[Stillinger-Weber (force field)] Cd3Hg3SSe5 (P3m1, trigonal): G_VRH = 25.62 GPa, polycrystalline Young's modulus (Hill) = 66.40 GPa, stiffness matrix element C11 = 90.24 GPa, stiffness matrix element C12 = 37.45 GPa, stiffness matrix element C13 = 34.29 GPa, stiffness matrix element C33 = 94.90 GPa
[SevenNet-l3i5 (machine-learned potential)] Mn2CoNi (P2/m, monoclinic): G_VRH = 134.1 GPa, polycrystalline Young's modulus (Hill) = 344.0 GPa, ν (Hill average) = 0.282, polycrystalline longitudinal sound velocity = 7.027 km s⁻¹, transverse wave speed c_T in a polycrystalline solid = 3.871 km s⁻¹, Debye temperature from elastic constants = 585.6 K
[MACE-MPA-0 (machine-learned potential)] LaYGa2O6 (Fm-3m, cubic): G_VRH = 96.86 GPa, polycrystalline Young's modulus (Hill) = 248.2 GPa, stiffness matrix element C11 = 315.9 GPa, stiffness matrix element C12 = 125.9 GPa, stiffness matrix element C44 = 98.11 GPa
[Stillinger-Weber (force field)] Hg4Se3Te (P3m1, trigonal): G_VRH = 16.83 GPa, polycrystalline Young's modulus (Hill) = 45.21 GPa, stiffness matrix element C11 = 70.45 GPa, stiffness matrix element C12 = 37.67 GPa, stiffness matrix element C13 = 34.94 GPa, stiffness matrix element C33 = 77.05 GPa
[MACE-MPA-0 (machine-learned potential)] fcc CrH2 (remark: not the ground state): G_VRH = 71.90 GPa, polycrystalline Young's modulus (Hill) = 175.4 GPa, stiffness matrix element C11 = 217.1 GPa, stiffness matrix element C12 = 47.72 GPa, stiffness matrix element C44 = 64.44 GPa, ν (Hill average) = 0.220
[PET-OMat-S (machine-learned potential)] ScVC2 (R-3m, rhombohedral): G_VRH = 152.7 GPa, polycrystalline Young's modulus (Hill) = 372.5 GPa, stiffness matrix element C11 = 416.3 GPa, stiffness matrix element C12 = 121.2 GPa, stiffness matrix element C13 = 129.9 GPa, stiffness matrix element C33 = 395.8 GPa
[SevenNet-l3i5 (machine-learned potential)] MnCoFe3Ni3 (P-4m2) (remark: not the ground state): G_VRH = 63.00 GPa, polycrystalline Young's modulus (Hill) = 155.6 GPa, stiffness matrix element C11 = 130.0 GPa, stiffness matrix element C12 = 81.78 GPa, stiffness matrix element C13 = 77.08 GPa, stiffness matrix element C33 = 148.5 GPa
[SevenNet-l3i5 (machine-learned potential)] LiNb4O5F (P4/mmm, tetragonal): G_VRH = 48.28 GPa, polycrystalline Young's modulus (Hill) = 131.5 GPa, stiffness matrix element C11 = 400.6 GPa, stiffness matrix element C12 = 99.77 GPa, stiffness matrix element C13 = 70.17 GPa, stiffness matrix element C33 = 218.7 GPa
[SevenNet-l3i5 (machine-learned potential)] Mg6As2BiSb (Aem2, orthorhombic): G_VRH = 17.37 GPa, polycrystalline Young's modulus (Hill) = 45.28 GPa, maximum phonon frequency at Γ (simulation cell) = 271.8 cm-1, total-energy difference E − E(ordered Fmm2) = -6.358 meV atom⁻¹
[PET-MAD-S 1.6 (machine-learned potential)] Sc2InY2N5 (Immm, orthorhombic): G_VRH = 122.4 GPa, polycrystalline Young's modulus (Hill) = 296.2 GPa, ν (Hill average) = 0.210, polycrystalline longitudinal sound velocity = 7.587 km s⁻¹, transverse wave speed c_T in a polycrystalline solid = 4.596 km s⁻¹, Debye temperature from elastic constants = 643.6 K
[PBE+D3] wurtzite ZnTe (P6_3mc, hexagonal): G_VRH = 22.72 GPa, polycrystalline Young's modulus (Hill) = 58.98 GPa, stiffness matrix element C11 = 81.69 GPa, stiffness matrix element C12 = 36.94 GPa, stiffness matrix element C13 = 26.14 GPa; vs observed: ZnTe (F-43m): shear modulus = 23.4 GPa, Young's modulus = 61.1 GPa
[PBE] cubic PbZrO3 (Pm-3m): G_VRH = 79.41 GPa, polycrystalline Young's modulus (Hill) = 203.7 GPa, stiffness matrix element C11 = 293.1 GPa, stiffness matrix element C12 = 87.56 GPa, stiffness matrix element C44 = 66.78 GPa; vs observed: C11 = 180 GPa (cubic perovskite, single crystal, paraelectric phase, just above Tc, slightly clamped, Brillouin light scattering), C44 = 62.6 GPa (cubic perovskite, single crystal, paraelectric phase, close to the antiferroelectric transition temperature, Brillouin light scattering)